Simulation summary

When ordered MoS0.25Se1.75 (space group Pm, no. 6) ([100] axis strained uniaxially by -1%) is calculated with PBE0@PBE, the calculated smallest direct gap is 2.387 eV. When double perovskite tricalcium tungstate (-0.8% (001) biaxial strain) is calculated with PBE, the calculated smallest direct gap is 3.422 eV. We ran vdW-DF2 on SiWO5 (space group I4mm, no. 107) (under 1.5 GPa) and found that its calculated smallest direct gap is 1.690 eV. When tin carbide (space group P6_3mc, no. 186) is calculated with HSE06@PBE, the calculated smallest direct gap is 1.659 eV. We ran HSE06@PBE on ordered In0.5Ga0.5N (space group Pmc2_1, no. 26) ([010] axis strained uniaxially by +0.75%) and found that its calculated smallest direct gap is 1.547 eV. When In0.5Ga0.5N (alloy, wurtzite, P63mc) is measured, the band gap is 1.75 eV (film, 295 K, optical absorption). When CdZn3SSe3 (space group R3m, no. 160) ([1-100] axis strained uniaxially by +1%) is calculated with PBE0@PBE, the calculated smallest direct gap is 2.778 eV. We ran PBE on a 2D sheet of yttrium oxychloride and found that its calculated smallest direct gap is 5.043 eV. When wurtzite AlP (space group P63mc) is calculated with GW (G0W0@PBE), the calculated smallest direct gap is 3.302 eV. In experiments on AlP (zincblende, F-43m), the smallest direct gap is 3.63 eV (4 K, optical).